{"compound": "tricalcium silicate", "space_group": "#186", "method": "r2SCAN + SOC", "valence spin splitting [meV]": 0.00, "conduction spin splitting [meV]": 0.00}
{"compound": "ordered Cs0.5Rb1.5Se", "space_group": "#26", "method": "r2SCAN+rVV10 shifted to the HSE06 gap", "refractive index at 589 nm (along a)": 2.02, "refractive index at 589 nm (along b)": 2.05, "refractive index at 589 nm (along c)": 2.04}
{"compound": "Cl4FeI3", "space_group": "#44", "method": "r2SCAN+U+rVV10", "mean Bader charge (Fe) [e]": 1.60, "mean Bader charge (I) [e]": 0.25, "mean Bader charge (Cl) [e]": -0.58}
{"compound": "C2H9Cl2N5", "space_group": "#14", "method": "r2SCAN+rVV10", "volume [Å³/atom]": 10, "experiment": "volume = 9.96 Å³/atom (298 K, diffraction)"}
{"compound": "thallium lanthanum actinium selenide Tl2LaAcSe4", "space_group": "#10", "method": "r2SCAN + SOC", "valence spin splitting [meV]": 0.00, "valence spin splitting coefficient α [eV Å]": 0.00, "conduction spin splitting [meV]": 0.00, "conduction spin splitting coefficient α [eV Å]": 0.00}
{"compound": "Sr-Pt-Zn compound SrPtZn2", "space_group": "#166", "method": "r²SCAN", "formation energy [eV/atom]": -0.6}
{"compound": "ordered Cs0.6Rb0.4H", "space_group": "#12", "method": "r2SCAN+rVV10", "formation energy [eV/atom]": -0.2}
{"compound": "primitive tetragonal B4LuRh4", "method": "r²SCAN", "field gradient Vzz (Lu) [×10²¹ V/m²]": -15.4, "field gradient's asymmetry (Lu)": 0.00, "quadrupole coupling size (Lu) [MHz]": 1303, "highest NQR line (Lu) [MHz]": 279, "field gradient Vzz (Rh) [×10²¹ V/m²]": -3.01, "field gradient's asymmetry (Rh)": 0.44}
{"compound": "Ba-Mg-Rh-In compound BaMg2RhIn", "space_group": "#123", "method": "r²SCAN", "states at the Fermi level per eV per atom of its element (Ba 5d)": 1.09, "states at the Fermi level per eV per atom of its element (Rh 4d)": 0.44, "states at the Fermi level per eV per atom of its element (In 5s)": 0.012, "states at the Fermi level per eV per atom of its element (In 5p)": 0.53}
{"compound": "Y4As2PS", "space_group": "P2/m", "method": "r²SCAN", "mean Bader basin volume (Y) [Å³]": 15.4, "mean Bader basin volume (As) [Å³]": 32.6, "mean Bader basin volume (P) [Å³]": 31.3, "mean Bader basin volume (S) [Å³]": 28.8}
{"compound": "gallium aluminum sulfide GaAlS3", "space_group": "#36", "method": "r2SCAN+rVV10", "electron mass (along a) [m_e]": 0.34, "electron mass (along c) [m_e]": 0.39, "electron mass (along b) [m_e]": 1.5}
{"compound": "Ag2F8Ge", "space_group": "#12", "method": "r2SCAN+rVV10 shifted to the HSE06 gap", "calculated onset above band gap [eV]": 0.19, "onset of direct absorption at 10 per μm [eV]": 2.74, "direct absorption at 589 nm [per μm]": 0.00, "efficiency of an ideal solar cell 0.5 μm thick by direct absorption [%]": 8.2}
{"compound": "C9H19AlN2", "space_group": "#59", "method": "r2SCAN+rVV10", "electron mass (along a) [m_e]": 3.0, "electron mass (along b) [m_e]": 3.1}
{"compound": "C3S2SeY6", "space_group": "#12", "method": "r²SCAN", "band centre from the valence band top (filled shells, S 3p) [eV]": -3.58}
{"compound": "magnesium iron tin fluoride MgFeSnF6", "space_group": "#5", "method": "r2SCAN+U", "formation energy [eV/atom]": -2.9}
{"compound": "Y-Ru-Al compound Y8RuAl3", "space_group": "#186", "method": "r²SCAN", "mean Bader basin volume (Y) [Å³]": 19.6, "mean Bader basin volume (Ru) [Å³]": 39.4, "mean Bader basin volume (Al) [Å³]": 40.3}
{"compound": "Br8I2RbU", "space_group": "#2", "method": "r2SCAN+rVV10 shifted to the HSE06 gap", "refractive index at long wavelengths": 2.09, "electronic permittivity": 4.37, "refractive index at 589 nm": 2.32, "birefringence at long wavelengths": 0.566, "birefringence at 589 nm": 0.799, "onset of direct absorption at 1 per μm [eV]": 2.24}
{"compound": "calcium lanthanum boride Ca3LaB24", "space_group": "#65", "method": "r²SCAN", "colour CIELAB (L*)": 59, "colour CIELAB (a*)": -4, "colour CIELAB (b*)": -6, "colour CIELAB (C*)": 8}
{"compound": "cesium copper nickel chloride CsCuNiCl6", "space_group": "#5", "method": "r2SCAN+U+rVV10", "nearest neighbours (Cu–Cl) [Å]": 2.20, "nearest neighbours (Ni–Cl) [Å]": 2.32, "nearest neighbours (Cs–Cl) [Å]": 3.39}
{"compound": "GaGe2Si", "space_group": "#122", "method": "r²SCAN", "mean interband ε2 from 800 to 2500 nm": 15}
{"compound": "PaHg", "space_group": "P-6m2", "method": "r²SCAN", "mean Bader basin volume (Pa) [Å³]": 24.3, "mean Bader basin volume (Hg) [Å³]": 23.8}
{"compound": "Mn-Au compound Mn2Au5", "space_group": "#12", "method": "r²SCAN", "absorption of a small sphere in water (400 to 700 nm) [μm²/μm³]": 16, "absorption of a small sphere in water (700 to 1350 nm) [μm²/μm³]": 3.8}
{"compound": "As2BiS3Sc6", "space_group": "#12", "method": "r²SCAN", "nearest neighbours (Sc–S) [Å]": 2.57, "nearest neighbours (Sc–As) [Å]": 2.69, "nearest neighbours (Sc–Bi) [Å]": 2.87}
{"compound": "potassium niobium vanadium oxide KNbV2O8", "space_group": "#62", "method": "r²SCAN", "quadrupole coupling size (Nb) [MHz]": 15.1, "highest NQR line (Nb) [MHz]": 2.42}
{"compound": "Pd-Cu-Au compound Pd8Cu2Au3", "space_group": "#10", "method": "r²SCAN", "absorption of a small sphere in water (400 to 700 nm) [μm²/μm³]": 18, "absorption of a small sphere in water (700 to 1350 nm) [μm²/μm³]": 4.3}
{"compound": "Ru-Cu-Ga compound Ru3CuGa4", "space_group": "#47", "method": "r²SCAN", "colour CIELAB (L*)": 76, "colour CIELAB (a*)": -3, "colour CIELAB (b*)": 6, "colour CIELAB (C*)": 6}
{"compound": "C6H9N5O4", "space_group": "#2", "method": "r2SCAN+rVV10", "mean electron effective mass [m_e]": 5.30}
{"compound": "Ru-Ir-Ga compound RuIr2Ga3", "space_group": "#65", "method": "r²SCAN", "shear modulus [GPa]": 102, "Young's modulus [GPa]": 269, "Poisson ratio": 0.32, "density [g/cm³]": 14.1, "hydrostatic bulk modulus [GPa]": 243, "universal anisotropy index": 0.04}
{"compound": "C15H11F2NO", "space_group": "#2", "method": "r2SCAN+rVV10", "mean electron effective mass [m_e]": 6.60}
{"compound": "Sc-Ti-Rh compound ScTiRh6", "space_group": "#123", "method": "r²SCAN", "mean Bader charge (Sc) [e]": 1.61, "mean Bader charge (Ti) [e]": 1.57, "mean Bader charge (Rh) [e]": -0.53}
{"compound": "scandium magnesium hafnium arsenide Sc2MgHfAs4", "space_group": "#10", "method": "r²SCAN", "states at the Fermi level per eV per atom of its element (Sc 3d)": 0.14, "states at the Fermi level per eV per atom of its element (Hf 5d)": 0.21, "states at the Fermi level per eV per atom of its element (As 4s)": 0.001, "states at the Fermi level per eV per atom of its element (As 4p)": 0.10}
{"compound": "calcium bismuth rhodium oxide CaBi2RhO6", "space_group": "#14", "method": "r²SCAN", "states at the Fermi level per eV per atom of its element (Ca 3d)": 0.029, "states at the Fermi level per eV per atom of its element (Bi 6s)": 0.032, "states at the Fermi level per eV per atom of its element (Bi 6p)": 0.050, "states at the Fermi level per eV per atom of its element (Rh 4d)": 1.15, "states at the Fermi level per eV per atom of its element (O 2p)": 0.16}